Calculated properties

* Cu16Ga16S15Se16Te (P2, no. 3): r2SCANh cell volume per atom 20.4 Å3/atom
* AlVO3 (aluminum vanadium oxide) (R-3, no. 148): hybrid DFT (HSE06) cell volume per atom 9.3 Å3/atom
* BCsO2 (Pnma, no. 62): r2SCAN+rVV10 cell volume per atom 17.8 Å3/atom [measured: BCsO2 (R-3c): volume 18.71 Å³/atom (diffraction)]
* Pt6InAl intermetallic (P4/mmm, no. 123): r2SCAN+rVV10 cell volume per atom 15.3 Å3/atom
* InBr (Cmcm): optB86b-vdW cell volume per atom 31.7 Å3/atom [measured: volume 32.67 Å³/atom (diffraction)]
* LaSc2O4 (lanthanum scandium oxide) (Cmcm, no. 63): DFT (r2SCAN) cell volume per atom 12.7 Å3/atom
* As4C6Nb8Ti (P2/m, no. 10): DFT (r2SCAN) cell volume per atom 14.0 Å3/atom
* Bi15NdOSbSe10 (Pm, no. 6): r2SCAN+rVV10 cell volume per atom 30.7 Å3/atom
* Au17C17PSZr36 (Cm, no. 8): DFT (r2SCAN) cell volume per atom 17.1 Å3/atom
* Pd7Al12 intermetallic (P3m1, no. 156): MS2 cell volume per atom 16.4 Å3/atom
* Zr2Re7N14 (zirconium rhenium nitride) (Amm2, no. 38): DFT (r2SCAN) cell volume per atom 11.6 Å3/atom
* GeSSeSi2Te4 (I212121, no. 24): r2SCAN+rVV10 cell volume per atom 30.1 Å3/atom